How well do first-principles methods describe Tb2Pd2In (P4/mbm)?

Lattice constant a. Calculations give 7.598 Å with PBEsol. Measurements give 7.67 Å (neutron diffraction).

Lattice constant c. Calculations give 3.693 Å with PBEsol. In the lab it is 3.72 Å (neutron diffraction).

Net moment. Calculations give 2.374 μB/atom with WC, 2.373 μB/atom with PBEsol, 2.489 μB/atom with HSE06 and 2.438 μB/atom with r2SCAN. Measurements give 3.82 μB (saturation moment per atom, in a saturating field, 2 K, magnetisation up to 14 T along the easy c axis).